Calculated properties

We ran r²SCAN+SOC on a (110) slab of tetragonal HfPdBi (space group I4mm) (slab thickness = 7.2 Å) and found that its work function is 3.89 eV.

We ran rev-vdW-DF2 on the (001) surface of PdNiSi2 (space group P21/m) (17.5 Å film) and found that its work function is 4.79 eV.

We ran GGA-PBEsol on a (11-20) film of ScBC (about 7 Å thick) and found that its work function is 3.55 eV.

When a (112̄0) slab of rhombohedral CoAg (space group R3̄m) (slab thickness = 9.5 Å) is calculated with WC, the work function is 4.01 eV.

When a (001) slab of tetragonal AuZr₂ (space group I4/mmm) (slab thickness = 5.7 Å) is calculated with DFT-LDA, the work function is 4.06 eV.

When a (110) slab of orthorhombic molybdenum tetraboride (space group Immm) (slab thickness = 10.2 Å) is calculated with rev-vdW-DF2, the work function is 5.26 eV.

We ran DFT-LDA on a (010) slab of monoclinic MnFe₃ (space group C2/m) (slab thickness = 6.0 Å) (remark: doubtful) and found that its work function is 4.75 eV.

When a slab model of the (010) surface of VNi₂ (thickness ~7 Å, Mo replacing the outermost V atoms) is calculated with GGA-PBE, the work function is 4.56 eV.

We ran r²SCAN on the (111) surface of NiSi2 (space group Fm-3m) (9.3 Å film) and found that its work function is 4.54 eV. In the lab, NiSi2 (Fm-3m) shows a work function of 5.03 eV.

When a slab model of the (100) surface of SrAl₄ (~9 Å thick) is calculated with PBE+D4, the work function is 3.88 eV.

When the (100) surface of orthorhombic PtSi (space group Pnma) (8.4 Å film) is calculated with GGA-PBEsol, the work function is 5.01 eV. In the lab, PtSi (Pnma) shows a work function of 4.97 eV.

When a (101̄1) slab of hexagonal niobium diboride (slab thickness = 16.6 Å) is calculated with DFT-LDA, the work function is 4.70 eV. Experiment gives NbB2 (P6/mmm) a work function of 3.65 eV (thermionic emission).

We ran GGA-PBE on a (100) slab of tetragonal tin antimonide (space group I4̄m2) (slab thickness = 11.9 Å) and found that its work function is 4.38 eV.

We ran SCAN on the (111) surface of Mo (space group Im-3m) (5.4 Å film) and found that its work function is 4.03 eV. As measured, the (111) surface of Mo (Im-3m) has a work function of 4.36 eV (bcc, single crystal, (111) face).

When a slab model of the (101̄0) surface of zirconium mononitride (~8 Å thick) is calculated with GGA-PBEsol, the work function is 3.97 eV.

When a (110) slab of tetragonal CoAgAl₂ (space group P4/mmm) (slab thickness = 4.0 Å) is calculated with DFT-LDA (remark: doubtful), the work function is 4.82 eV.

When a slab model of the (101̄0) surface of Ti₂Ga (thickness ~8 Å, Ag replacing the outermost Ga atoms) is calculated with r²SCAN, the work function is 3.62 eV.

We ran PW91 on a (112̄0) slab of hexagonal CdPb (space group P6̄m2) (slab thickness = 6.8 Å) and found that its work function is 3.47 eV.

When a sheet of WS2 (space group Pmn21) (2 layers) is calculated with PW91, the work function is 5.66 eV. In the lab, WS2 (2H monolayer, P63/mmc) shows a work function of 4.2 eV (monolayer, UPS).

When a (010) film of NiTi (about 10 Å thick, with Pt for the outermost Ni) is calculated with rev-vdW-DF2, the work function is 4.90 eV.

We ran GGA-PBEsol on a (001) slab of FeB-type titanium monosilicide (slab thickness = 12.5 Å) and found that its work function is 4.12 eV.

We ran DFT-LDA on a (010) slab of orthorhombic HfTiCSi (space group Pmc2₁) (slab thickness = 9.6 Å) and found that its work function is 4.19 eV.

We ran DFT-LDA on a (112̄0) slab of hexagonal ordered Zr₀.₅Ti₀.₅N (space group P6̄m2) (slab thickness = 4.6 Å) and found that its work function is 3.71 eV.

We ran GGA-PBE on a (100) slab of tetragonal Ca₂Sb (space group I4/mmm) (slab thickness = 9.4 Å) and found that its work function is 2.02 eV.